Simulation summary

Within r2SCAN+rVV10, Li5Te4I in I4/mmm is found to have a plasma frequency along a of 4.26 eV, a plasma frequency along b of 4.26 eV, a plasma frequency along c of 1.18 eV and a highest plasma frequency of any direction of 4.26 eV. Within r2SCAN+rVV10, CdTe in P6422 is found to have a shear modulus of 18 GPa and a Young's modulus of 49 GPa. In the lab, CdTe (F-43m) shows a shear modulus of 13.9 GPa (polycrystal). In the lab, CdTe (cubic, F-43m) shows a Young's modulus of 36.52 GPa. Ti2Ni2Sn in P42/mnm was studied in r2SCAN meta-GGA, where its net magnetic moment equals 0.0 μB/atom. MgHf3N4 in P63/mmc (start: r²SCAN) was studied in G0W0 from r2SCAN, where its lifetime of electrons at 2 eV by G0W0 equals 6.5 fs, its inelastic mean free path of electrons at 2 eV by G0W0 equals 2.9 nm, its lifetime of holes at 2 eV by G0W0 equals 5.3 fs, its inelastic mean free path of holes at 2 eV by G0W0 equals 1.8 nm and its inelastic mean free path of electrons at 5 eV by G0W0 equals 1.0 nm. Cu2AuGa8 in P4/mmm was studied in r2SCAN, from the Fermi surface, where its mean plasma frequency equals 7.00 eV. Within r2SCAN meta-GGA, Zn2PtO3 in P-4m2 is found to have a formation energy of -1.2 eV/atom. cubic Nb₁₂CdSb₃ in Fm3̄, cubic was studied in r2SCAN meta-GGA, where its net magnetic moment equals 0.0 μB/atom. rhombohedral Al₄O₃(AsO₄)₂ in R32, rhombohedral was studied in r2SCAN+D4, where its bulk modulus equals 111 GPa. hexagonal SrBe₃O₄ in P6̄2c, hexagonal (temperature: 300) was studied in Boltzmann equation in r2SCAN, where its mean lattice thermal conductivity in r2SCAN at 300 K equals 9.2 W/(m K), its lattice thermal conductivity in its worst direction at 300 K by the Boltzmann equation in r2SCAN equals 8.90 W/(m K), its ratio of the best direction's lattice thermal conductivity to the worst's at 300 K by the Boltzmann equation in r2SCAN equals 1.05, its mean width of the phonons, as a share of their frequency, at 300 K by the Boltzmann equation in r2SCAN equals 1.80 % and its share of the lattice thermal conductivity that is tunnelling between modes at 300 K by the Boltzmann equation in r2SCAN equals 5.00 %. Within r2SCAN meta-GGA, a (010)-oriented surface of monoclinic Fe₂ZnAl₃ in C2, monoclinic is found to have a surface energy of 1.3 J/m2. Within r2SCAN+U, tetragonal GeVO₄ in I4₁md, tetragonal is found to have a density of 5.43 g/cm³ and an energy above competing phases of -1 meV/atom. orthorhombic Cs₂HgGeTe₄ in Fddd, orthorhombic was studied in r2SCAN+rVV10, where its shear modulus equals 6 GPa and its Young's modulus equals 15 GPa. Within r2SCAN+rVV10, tetragonal Cu₂HgSnSe₄ in P4̄2₁m, tetragonal is found to have a formation energy of -0.3 eV/atom. orthorhombic KGaSb₄ in Pnma, orthorhombic (temperature: 600, bands: hse06, carriers: holes, doping: 19) was studied in AMSET without the carriers' screening of phonons (r2SCAN's bands fitted to HSE06's, with spin-orbit coupling), where its rate at which polar phonons scatter holes in the pure crystal at 600 K equals 42.5 per ps and its Seebeck coefficient with 10¹⁹ holes per cm³ at 600 K by AMSET equals 292 μV/K. zinc-blende BP was studied in r2SCAN+rVV10, where its volume equals 12 Å³/atom. In experiments on it, the volume is 11.77 Å³/atom (diffraction). hexagonal KGeAs in P6₃mc, hexagonal (wavelength: 630, thickness: 600, diameter: 10, bias: 0.5, gap: HSE06, bands: semilocal) was studied in HSE06, with r2SCAN's spin-orbit correction, where its calculated band gap in the photodiode equals 0.88 eV.